DFT results

Gd2V2MoCr4 intermetallic (P2_1/c); PBE+U; unit cell dimension a: 6.795 Å; cell parameter along the b axis: 7.116 Å; unit-cell edge length c: 6.915 Å; cell angle beta (conventional cell): 109.4 deg
aluminum oxide Al4O5 (Cmcm), pressurized to 2.5 GPa; HSE06@PBE; calculated lowest direct band-gap energy E_dir: 1.746 eV
Zn2SSe (P-4m2); HSEsol; calculated electronic band gap: 2.7 eV
Li3Mn3SbO8 (C2/m), under biaxial strain of +3.6% in the (001) plane; DFT-PBEsol; mean atomic volume: 11 Å³ per atom
ruthenium tungsten vanadium oxide Ru2WVO8 (Cmmm); DFT-r2SCAN; near-Fermi-level density of states (DOS, window half-width ≈ 0.4 eV): 0.552 states/eV per atom
InAl3P2As2 (Pmm2); PBE0@PBE; calculated lowest direct band-gap energy E_dir: 2.677 eV
InGaS3 (R3c); SevenNet-0 (machine-learned potential); elastic stiffness constant C11: 64.70 GPa; elastic stiffness constant C12: 74.55 GPa; elastic stiffness constant C13: 0.14 GPa; elastic stiffness constant C33: 22.50 GPa; elastic stiffness constant C44: 0.06 GPa
alpha-quartz SiO2 (P3_121), pressurized to 5 GPa; DFT-PBE; mean atomic volume: 12 Å³ per atom [measured: SiO2 (P3221) at ambient pressure: volume 12.54 Å³/atom (diffraction)]
zinc gallium lead oxide ZnGa2PbO6 (P-6m2); HSE03; calculated electronic band gap: 0.0 eV
niobium tungsten carbide NbWC (P3m1), under uniaxial strain of +0.5% in the [11-20] direction; DFT-PBEsol; mean atomic volume: 13 Å³ per atom
Al4P2AsSb (Pmm2); DFT-PBEsol; m_e*: 0.27 mₑ
H4MgO2Cl2 (C2/m); HSE03; calculated lowest direct band-gap energy E_dir: 6.702 eV
tungsten molybdenum oxide WMoO6 (P2_1/m), under biaxial strain of +2% in the (001) plane; DFT (LDA); ΔE vs. the undeformed cell: 9.594 meV per atom; half-trace of the in-plane stress tensor (compression negative): 5.649 GPa
W2Mo2S7Se (P3m1), (0001) biaxial strain, ε_∥ = -1.5%, ε_⊥ = 0; PBE+D3(BJ); mean nearest-neighbour (NN) spacing: 2.404 Å; shortest center-to-vertex distance in the S coordination polyhedron: 2.384 Å; largest S–ligand distance in the first coordination shell: 2.400 Å
GeSc2Se2Te2 (R-3m); rVV10; mass density: 4.818 g/cm^3; mean nearest-neighbour (NN) spacing: 2.757 Å; unit cell dimension a: 3.872 Å; unit-cell edge length c: 45.85 Å; mean bond length between the Sc site and its 3 nearest neighbours: 2.806 Å
GaSbTe3 (R3m); DFT (LDA); near-Fermi-level density of states (DOS, window half-width ≈ 0.2 eV): 0.347 states/eV per atom; elastic stiffness constant C11: 67.69 GPa; elastic stiffness constant C12: 38.79 GPa; elastic stiffness constant C13: 29.46 GPa; elastic stiffness constant C33: 44.89 GPa; elastic stiffness constant C44: -1.12 GPa